{"formula": "FeF3 (ferric fluoride)", "sg": "C2, #5", "xc": "r2SCAN+U", "maximum local magnetic moment [μ_B]": 4.06, "saturation magnetisation μ_0M_s [T]": 0.23, "E(lowest non-FM order) − E(FM) [meV per magnetic atom]": -103, "lab value": "FeF3 (Fd-3m): ordered moment 3.32 μB (for Fe, by neutron scattering); FeF3 (R-3c): saturation magnetisation 0.004 T (300 K, weak ferromagnetic moment)"}
{"formula": "Co8Ni3Cu3", "sg": "P4/mmm, #123", "xc": "DFT (r2SCAN)", "remark": "the magnetic order is undecided", "maximum local magnetic moment [μ_B]": 1.98, "saturation magnetisation μ_0M_s [T]": 1.30, "magnitude of the spin polarisation P at the Fermi energy [%]": 62, "E(lowest non-FM order) − E(FM) [meV per magnetic atom]": 1}
{"formula": "Ni4O5", "sg": "P-3m1, #164", "xc": "DFT (r2SCAN)", "maximum local magnetic moment [μ_B]": 1.64, "saturation magnetisation μ_0M_s [T]": 0.05, "magnitude of the spin polarisation P at the Fermi energy [%]": 26, "E(lowest non-FM order) − E(FM) [meV per magnetic atom]": -52}
{"formula": "monoclinic ferric niobate", "sg": "P2/c, #13", "xc": "DFT (r2SCAN)", "maximum local magnetic moment [μ_B]": 3.83, "saturation magnetisation μ_0M_s [T]": 0.00, "E(lowest non-FM order) − E(FM) [meV per magnetic atom]": -63}
{"formula": "Fe3AuN", "sg": "Pm-3m", "xc": "DFT (r2SCAN)", "maximum local magnetic moment [μ_B]": 2.58, "saturation magnetisation μ_0M_s [T]": 1.62, "magnitude of the spin polarisation P at the Fermi energy [%]": 71, "E(lowest non-FM order) − E(FM) [meV per magnetic atom]": 14}
{"formula": "Na2NiCoO4", "sg": "P2/c, #13", "xc": "DFT (r2SCAN)", "maximum local magnetic moment [μ_B]": 0.90, "saturation magnetisation μ_0M_s [T]": 0.00, "E(lowest non-FM order) − E(FM) [meV per magnetic atom]": -4}
{"formula": "FeCrS3", "sg": "Pnma, #62", "xc": "DFT (r2SCAN)", "maximum local magnetic moment [μ_B]": 3.35, "saturation magnetisation μ_0M_s [T]": 0.00, "E(lowest non-FM order) − E(FM) [meV per magnetic atom]": -235}
{"formula": "Mn2FeCrO6", "sg": "R3, #146", "xc": "DFT (r2SCAN)", "maximum local magnetic moment [μ_B]": 3.67, "saturation magnetisation μ_0M_s [T]": 0.71, "E(lowest non-FM order) − E(FM) [meV per magnetic atom]": -157}
{"formula": "orthorhombic chromium(III) nitride", "sg": "Pmmn, #59", "xc": "DFT-PBE", "maximum local magnetic moment [μ_B]": 2.05, "saturation magnetisation μ_0M_s [T]": 0.00, "magnitude of the spin polarisation P at the Fermi energy [%]": 0.0, "E(lowest non-FM order) − E(FM) [meV per magnetic atom]": -288, "lab value": "CrN (orthorhombic, Pnma): ordered moment 2.4 μB (for Cr)"}
{"formula": "Co2WCl7", "sg": "Pmc21, #26", "xc": "r2SCAN+U", "maximum local magnetic moment [μ_B]": 2.58, "saturation magnetisation μ_0M_s [T]": 0.00, "E(lowest non-FM order) − E(FM) [meV per magnetic atom]": -97}
{"formula": "Tl3FeCl5", "sg": "I4/mcm, #140", "xc": "DFT (r2SCAN)", "maximum local magnetic moment [μ_B]": 3.38, "saturation magnetisation μ_0M_s [T]": 0.00, "E(lowest non-FM order) − E(FM) [meV per magnetic atom]": 0.0}
{"formula": "Li2Mn3CrO8", "sg": "C2/m", "xc": "DFT (r2SCAN)", "maximum local magnetic moment [μ_B]": 3.26, "saturation magnetisation μ_0M_s [T]": 0.59, "E(lowest non-FM order) − E(FM) [meV per magnetic atom]": -24}
{"formula": "CsFeSnF6", "sg": "F-43m, #216", "xc": "r2SCAN+U", "maximum local magnetic moment [μ_B]": 4.08, "saturation magnetisation μ_0M_s [T]": 0.00, "E(lowest non-FM order) − E(FM) [meV per magnetic atom]": -13}
{"formula": "TiCrGe", "sg": "P-62m, #189", "xc": "r2SCAN+rVV10", "maximum local magnetic moment [μ_B]": 2.41, "saturation magnetisation μ_0M_s [T]": 0.45, "magnitude of the spin polarisation P at the Fermi energy [%]": 6, "E(lowest non-FM order) − E(FM) [meV per magnetic atom]": 89}
{"formula": "Li2Fe3RuO8", "sg": "Cc", "xc": "hybrid DFT (HSE06)", "maximum local magnetic moment [μ_B]": 3.98, "saturation magnetisation μ_0M_s [T]": 0.00}
{"formula": "Sc2Mn3Ge", "sg": "Ama2", "xc": "DFT (r2SCAN)", "maximum local magnetic moment [μ_B]": 3.48, "saturation magnetisation μ_0M_s [T]": 0.00, "magnitude of the spin polarisation P at the Fermi energy [%]": 0.0, "E(lowest non-FM order) − E(FM) [meV per magnetic atom]": -68}
{"formula": "GdPtSi", "sg": "P-6m2, #187", "xc": "DFT (r2SCAN)", "maximum local magnetic moment [μ_B]": 7.10, "saturation magnetisation μ_0M_s [T]": 1.40, "magnitude of the spin polarisation P at the Fermi energy [%]": 11, "E(lowest non-FM order) − E(FM) [meV per magnetic atom]": 6}
{"formula": "Na3CrO4(O2)2", "sg": "P2", "xc": "DFT-PBE", "maximum local magnetic moment [μ_B]": 0.45, "saturation magnetisation μ_0M_s [T]": 0.18, "magnitude of the spin polarisation P at the Fermi energy [%]": 100, "E(lowest non-FM order) − E(FM) [meV per magnetic atom]": 0.0}
{"formula": "Na2CuV2F14", "sg": "P-1, #2", "xc": "r2SCAN+U+rVV10", "maximum local magnetic moment [μ_B]": 0.77, "saturation magnetisation μ_0M_s [T]": 0.00}
{"formula": "MnCoSi2", "sg": "P21, #4", "xc": "DFT (r2SCAN)", "maximum local magnetic moment [μ_B]": 1.79, "saturation magnetisation μ_0M_s [T]": 0.54, "magnitude of the spin polarisation P at the Fermi energy [%]": 68, "E(lowest non-FM order) − E(FM) [meV per magnetic atom]": 16}
{"formula": "TiCl3 (titanous chloride)", "sg": "C2/m, #12", "xc": "r2SCAN+rVV10", "maximum local magnetic moment [μ_B]": 0.77, "saturation magnetisation μ_0M_s [T]": 0.00, "E(lowest non-FM order) − E(FM) [meV per magnetic atom]": -15}
{"formula": "CrMoAs2O6", "sg": "P-31c, #163", "xc": "r2SCAN+rVV10", "maximum local magnetic moment [μ_B]": 2.14, "saturation magnetisation μ_0M_s [T]": 0.00}
{"formula": "LiCrVF6", "sg": "P-31c", "xc": "r2SCAN+rVV10", "maximum local magnetic moment [μ_B]": 2.58, "saturation magnetisation μ_0M_s [T]": 0.74, "E(lowest non-FM order) − E(FM) [meV per magnetic atom]": 13}
{"formula": "CsNiCoF7", "sg": "P4mm, #99", "xc": "r2SCAN+U", "maximum local magnetic moment [μ_B]": 3.07, "saturation magnetisation μ_0M_s [T]": 0.00, "E(lowest non-FM order) − E(FM) [meV per magnetic atom]": -31}
{"formula": "1T-chromium ditelluride", "sg": "P-3m1, #164", "xc": "DFT-PBE", "maximum local magnetic moment [μ_B]": 2.69, "saturation magnetisation μ_0M_s [T]": 0.36, "magnitude of the spin polarisation P at the Fermi energy [%]": 45, "E(lowest non-FM order) − E(FM) [meV per magnetic atom]": 17, "lab value": "saturation moment per atom 0.7 μB (magnetisation)"}
{"formula": "FeGe2S5", "sg": "Ccc2, #37", "xc": "DFT (r2SCAN)", "maximum local magnetic moment [μ_B]": 3.14, "saturation magnetisation μ_0M_s [T]": 0.00, "E(lowest non-FM order) − E(FM) [meV per magnetic atom]": -48}
{"formula": "Mn6Ir2N", "sg": "Pmma, #51", "xc": "DFT (r2SCAN)", "maximum local magnetic moment [μ_B]": 3.81, "saturation magnetisation μ_0M_s [T]": 0.09, "magnitude of the spin polarisation P at the Fermi energy [%]": 6, "E(lowest non-FM order) − E(FM) [meV per magnetic atom]": -291.6}
{"formula": "double perovskite Ca2CoWO6", "xc": "DFT-PBE", "maximum local magnetic moment [μ_B]": 2.46, "saturation magnetisation μ_0M_s [T]": 0.00, "E(lowest non-FM order) − E(FM) [meV per magnetic atom]": -22}
{"formula": "GdAuSi", "sg": "P-6m2, #187", "xc": "DFT (r2SCAN)", "maximum local magnetic moment [μ_B]": 7.14, "saturation magnetisation μ_0M_s [T]": 1.34, "magnitude of the spin polarisation P at the Fermi energy [%]": 15, "E(lowest non-FM order) − E(FM) [meV per magnetic atom]": 15}
{"formula": "MnCo2Ga5", "sg": "P42/m, #84", "xc": "DFT (r2SCAN)", "maximum local magnetic moment [μ_B]": 3.78, "saturation magnetisation μ_0M_s [T]": 0.00, "magnitude of the spin polarisation P at the Fermi energy [%]": 0.0, "E(lowest non-FM order) − E(FM) [meV per magnetic atom]": -49.2}
{"formula": "NiV(OH)6", "sg": "P1, #1", "xc": "r2SCAN+U+rVV10", "maximum local magnetic moment [μ_B]": 1.69, "saturation magnetisation μ_0M_s [T]": 0.00, "E(lowest non-FM order) − E(FM) [meV per magnetic atom]": -5}
{"formula": "Ti6Hg2B", "sg": "P-3m1", "xc": "DFT (r2SCAN)", "maximum local magnetic moment [μ_B]": 0.53, "saturation magnetisation μ_0M_s [T]": 0.41, "magnitude of the spin polarisation P at the Fermi energy [%]": 58, "E(lowest non-FM order) − E(FM) [meV per magnetic atom]": 10}